compound	symmetry	system	functional	result	experimental value
B8 MgTe	-	-	r2SCAN+rVV10, averaged at 300 K	mean hole mass 0.54 mₑ	-
NaZrS$_2$	R$\bar{3}$m	-	r²SCAN	magnetic moment 0.0 μB per atom	-
NaBiSn$_2$Te$_4$	Cmmm	-	r2SCAN+rVV10	volume 32 Å³ per atom	-
SrOsHgH$_6$	F$\bar{4}$3m	-	r2SCAN+rVV10	formation energy -0.2 eV per atom	-
tetragonal BaTiO$_3$	P4mm	-	HSE06	electronic permittivity 4.91; lowest optical vibration at Γ -121 cm⁻¹; highest vibration at Γ, with the longitudinal shift 773 cm⁻¹	electronic permittivity 5.76 (approximate, square of visible refractive index 2.4)
K$_6$BaS$_4$	P4$_2$/nmc	-	r²SCAN	volume 36 Å³ per atom	-
TlScO$_2$	R$\bar{3}$m	-	r²SCAN	magnetic moment 0.0 μB per atom	-
Mg$_3$BiSb	P3m1	-	r2SCAN with spin-orbit coupling	spin splitting at the valence edge in r2SCAN 33 meV; Rashba coefficient of the valence edge in r2SCAN 0.81 eV Å; share of the valence edge's spins on one axis in r2SCAN 50 %; overall share of the valence edge's spins on one axis in r2SCAN 50 %; spin splitting at the conduction edge in r2SCAN 3 meV	-
MoRu	P4/mmm	-	r²SCAN	magnetic moment 0.0 μB per atom	-
CaBe2As2	P-3m1	-	GW (G0W0@r2SCAN)	computed band gap 1.7 eV	-
RbB$_2$F$_7$	C2	-	r2SCAN+rVV10	magnetic moment 0.0 μB per atom	-
BAsO$_3$	Cc	-	r²SCAN	density 3.23 g/cm³; energy above competing phases 29 meV/atom; cohesive energy 5.39 eV/atom	-
Ag$_2$PtBr$_6$	R$\bar{3}$	-	r2SCAN+rVV10	formation energy -0.4 eV per atom	Ag2PtBr6 (phase not stated): formation enthalpy -398 kJ/mol, or -0.458 eV/atom (single crystal, 298 K)
YNiF$_7$	P312	-	r2SCAN+U	magnetic moment 0.0 μB per atom	-
ZnInO(BO$_3$)	C2/m	-	r2SCAN, averaged at 300 K	mean hole mass 2.16 mₑ	-
LaBi$_2$Te$_3$I$_3$	P31m	-	HSE06+D3	volume 37 Å³ per atom	-
Sr$_2$CuInO$_3$S	P4/nmm	-	the Wannier-Mott model (on r2SCAN's masses and permittivity)	radius of the exciton by the Wannier-Mott model 12.1 Å; binding energy of the exciton by the Wannier-Mott model 0.120 eV	-
FeGe2	I4/mcm	-	r²SCAN	computed band gap 0.0 eV	band gap 0 eV (metallic, no gap)
Cs$_3$K$_2$ThP$_3$	C2/m	-	r²SCAN	formation energy -0.7 eV per atom	-
NaCa$_3$SbO$_6$	R$\bar{3}$c	element: Sb	a learned potential, harmonic, on a structure that the potential relaxed and DFT didn't	lowest optical phonon at Γ (negative if imaginary) by a learned potential 126 cm⁻¹; highest phonon at Γ without the LO shift by a learned potential 697 cm⁻¹; lowest phonon among the waves that double the cell (negative if imaginary) by a learned potential 82 cm⁻¹; most imaginary phonon (negative, or 0 if there is none) by a learned potential 0 cm⁻¹; top of the phonon spectrum by a learned potential 720 cm⁻¹; mean phonon frequency by a learned potential 332 cm⁻¹	-
BN	R3m	-	HSE06, of the electrons alone, at long wavelengths	refractive index 1.778; birefringence 0.511	BN (4-coordinated): refractive index 2.117 (at 589 nm); BN (hexagonal layered (hBN), P63/mmc): size of the birefringence 0.9 (single crystal, at 250 nm, optically negative, imaging spectroscopic ellipsometry)
MoO$_3$	P31m	-	GGA-PBEsol	formation energy -2.0 eV per atom	MoO3 (Pnma): formation enthalpy -180 kcal/mol
LiGeCl3	P63	-	HSE06	computed band gap 4.7 eV	-
RbAuCl$_2$	I$\bar{4}$2m	-	r2SCAN+rVV10	magnetic moment 0.0 μB per atom	-
K1 S8 Ti4	I4/m, no. 87	-	r2SCAN+rVV10	spin polarisation of the current, negative for the minority spin 0.0 %; root-mean-square Fermi velocity 2.56 10⁵ m/s; lowest plasma frequency of any direction 0.89 eV; resistivity times mean free path 44.2 10⁻¹⁶ Ω m²; resistivity times mean free path, along the best axis 18.7 10⁻¹⁶ Ω m²; resistivity times mean free path, along the worst axis 139.6 10⁻¹⁶ Ω m²	-
B2 Fe2 Tb1	I4/mmm, no. 139	-	GGA-PBEsol	volume 12 Å³ per atom	-
Cs2AgCuI4	P-4m2	-	r2SCAN+rVV10	formation energy -1.0 eV per atom	-
BaGaH$_5$	P6$_3$mc	-	r²SCAN	formation energy -0.3 eV per atom	-
Pd2Cu3Cd4In	P4/mmm	-	r²SCAN	volume 16 Å³ per atom	-
ThCO$_4$	I4$_1$/amd	-	Slack's formula on r2SCAN's elastic constants	lattice thermal conductivity at 300 K by Slack's formula 2.0 W/(m K)	-
SrCaSn6	Fm-3m	-	r²SCAN	density 6.35 g/cm³; energy above competing phases 69 meV/atom; cohesive energy 3.29 eV/atom; states at Fermi level 0.25 per eV per atom	-
Tc$_2$Ir$_7$C	P$\bar{6}$m2	-	r²SCAN	formation energy 0.0 eV per atom	-